* AlGa2In2Sb5 (C2221), +0.5% biaxial strain in the (001) plane: r2SCAN meta-GGA average volume per atom 31.6 Å3/atom
* BaSr3O4 (Pm-3m): AM05+U average volume per atom 18.1 Å3/atom
* NiZr3O (Cmcm), +0.75% biaxial strain in the (010) plane: GGA-PBEsol average volume per atom 15.8 Å3/atom
* VTaGe (Imma), -1.6% uniaxial strain along [100]: r2SCAN meta-GGA average volume per atom 14.9 Å3/atom
* MoTiHf4 (Amm2), at 2 GPa: PET-MAD-S 1.6 (machine-learned potential) average volume per atom 20.0 Å3/atom
* Cu4B4TeSSe6 (P1): PET-OMAD-S (machine-learned potential) average volume per atom 16.7 Å3/atom
* Pt2NiCo (P-6m2): r²SCAN+rVV10 average volume per atom 13.2 Å3/atom
* C2H6N4Se2 (P21/c), at 1.5 GPa: BEEF-vdW average volume per atom 11.5 Å3/atom
* LuGe (Cmcm): r²SCAN+SOC average volume per atom 20.9 Å3/atom
* In4GeS3 (I4/mmm): GGA-PBEsol average volume per atom 21.6 Å3/atom
* tetragonal scheelite VBiO4: GGA-PBEsol average volume per atom 12.6 Å3/atom; vs observed: VBiO4 (Pbcn): volume = 13.51 Å³/atom (diffraction)
* TeAs2 (P-3m1), at 1 GPa: r²SCAN+D3(BJ) average volume per atom 24.1 Å3/atom